Sr3Y3ScTe8 [R-3m]; r2SCAN+rVV10; shear elastic modulus 26.4 GPa; elastic modulus 66.1 GPa; Poisson's ratio ν 0.25; ρ 5.24 g/cm^3; modulus of hydrostatic compression 44.3 GPa; elastic anisotropy (universal index) 1.4
BaNi3V2O8(OH)2 [R-3m]; r2SCAN+U; shear elastic modulus 40.9 GPa; elastic modulus 108 GPa; Poisson's ratio ν 0.32; ρ 4.60 g/cm^3; modulus of hydrostatic compression 102 GPa; elastic anisotropy (universal index) 0.37
BaCu3Si [P4/nmm]; r²SCAN; shear elastic modulus 27.5 GPa; elastic modulus 72.6 GPa; Poisson's ratio ν 0.32; ρ 6.22 g/cm^3; modulus of hydrostatic compression 66.4 GPa; elastic anisotropy (universal index) 1.7
NiRu5 [Amm2]; r²SCAN; shear elastic modulus 165 GPa; elastic modulus 422 GPa; Poisson's ratio ν 0.28; ρ 11.9 g/cm^3; modulus of hydrostatic compression 318 GPa; elastic anisotropy (universal index) 0.15
FeCo3B4 [Pm]; r²SCAN; shear elastic modulus 157 GPa; elastic modulus 400 GPa; Poisson's ratio ν 0.27; ρ 7.46 g/cm^3; modulus of hydrostatic compression 292 GPa; elastic anisotropy (universal index) 0.28
PrMg12 [I4/mmm]; r²SCAN; shear elastic modulus 31.5 GPa; elastic modulus 75.1 GPa; Poisson's ratio ν 0.19; ρ 2.31 g/cm^3; modulus of hydrostatic compression 40.6 GPa; elastic anisotropy (universal index) 0.16
La3Pd4Ga2 [C2/m]; r²SCAN; shear elastic modulus 13.7 GPa; elastic modulus 38.8 GPa; Poisson's ratio ν 0.42; ρ 8.15 g/cm^3; modulus of hydrostatic compression 78.5 GPa; elastic anisotropy (universal index) 0.92
NbV2 [P63/mmc]; r²SCAN; shear elastic modulus 44.7 GPa; elastic modulus 125 GPa; Poisson's ratio ν 0.39; ρ 7.15 g/cm^3; modulus of hydrostatic compression 196 GPa; elastic anisotropy (universal index) 0.13
NiTiAsO6 [P-31c]; r2SCAN+U; shear elastic modulus 81.4 GPa; elastic modulus 210 GPa; Poisson's ratio ν 0.29; ρ 5.08 g/cm^3; modulus of hydrostatic compression 158 GPa; elastic anisotropy (universal index) 0.22
Y2CoIrAl4 [Amm2]; r²SCAN; shear elastic modulus 51.1 GPa; elastic modulus 131 GPa; Poisson's ratio ν 0.28; ρ 6.06 g/cm^3; modulus of hydrostatic compression 96.9 GPa; elastic anisotropy (universal index) 0.77
BaSrYWO6 [P-1]; r2SCAN+U; shear elastic modulus 65.3 GPa; elastic modulus 170 GPa; Poisson's ratio ν 0.30; ρ 6.80 g/cm^3; modulus of hydrostatic compression 144 GPa; elastic anisotropy (universal index) 0.27
AuBe5-type ZrNi5 [F-43m]; r²SCAN; shear elastic modulus 97.6 GPa; elastic modulus 251 GPa; Poisson's ratio ν 0.29; ρ 8.70 g/cm^3; modulus of hydrostatic compression 197 GPa; elastic anisotropy (universal index) 0.05 [observed: ZrNi5 (F-43m): Young's modulus 250.2 GPa (polycrystal, film, nanoindentation)]